DFT results

[rev-vdW-DF2] C20H16Br4InS8Se8 (space group P-1, no. 2): density of states within about 0.4 eV of the Fermi level = 0.069 states/eV per atom
[DFT-r2SCAN] ScTiNb2Si2 (space group Ima2, no. 46): density = 5.315 g/cm³, mean distance to the nearest neighbour = 2.690 Å, lattice constant a = 7.217 Å, lattice constant b = 7.998 Å, lattice constant c = 14.50 Å, mean distance from the Ti site to its 15 nearest neighbours = 3.149 Å
[DFT-r2SCAN] Hf3VS4Se4 (space group P-3m1, no. 164): net magnetic moment = 0.09 μB per atom
[DFT-HSE06] CuRu4Ni3 (space group P2/m): formation energy = 0.31 eV per atom
[MACE-MPA-0 (machine-learned potential)] Co3Cu5 (space group P4/mmm, no. 123): formation energy = 0.14 eV per atom
[AM05] Ru2Si3 (space group P-3m1): volume = 13.8 Å³ per atom [measured: Ru2Si3 (P-4c2): volume 13.47 Å³/atom (diffraction)]
[PET-OMAD-S (machine-learned potential)] SiO2 (silica) (space group P2_12_12_1, no. 19), +2% biaxial strain parallel to (010): volume = 15.5 Å³ per atom [measured: unstrained SiO2 (P3121): volume 12.58 Å³/atom (diffraction)]
[PBEsol+DMFT] Ru3CuPtNi7 (space group Pmmm, no. 47): computed band gap = 0.00 eV
[HSE06+D3] C10H10Cl2HgN6O2 (space group P-1, no. 2), under 1 GPa pressure: volume = 10.5 Å³ per atom [measured: C10H10Cl2HgN6O2 (P-1) at ambient pressure: volume 11.54 Å³/atom (298 K, diffraction)]
[DFT-PBEsol] Ge (germanium) (space group P4_32_12, no. 96): hole mass (harmonic mean over directions) = 0.172 m_e [measured: Ge (Fd-3m): hole mass 0.28 m_e (298 K)]
[DFT-r2SCAN] TaCoIr (space group Pmma): density of states within about 0.4 eV of the Fermi level = 0.528 states/eV per atom, energy relative to the Pmmm order = 10.10 meV/atom
[SCAN] PbGe2Si3N8 (space group Pm, no. 6): mean electron effective mass = 0.44 electron masses
[PET-OMat-S (machine-learned potential)] HfTi3MoS10 (space group P3m1, no. 156) (remark: doubtful: it includes the strain energy of another functional's geometry): formation energy = -1.16 eV per atom
[CAM-B3LYP] LiScO2 (space group R-3m): computed band gap = 8.52 eV
[r2SCAN+D3(BJ)] Se2S (space group P1, no. 1), -3.6% biaxial strain parallel to (001) (remark: doubtful): hole mass (harmonic mean over directions) = 0.772 m_e
[TASK] Si2H7NS (space group Cc, no. 9), +0.75% biaxial strain parallel to (001): mean electron effective mass = 0.80 electron masses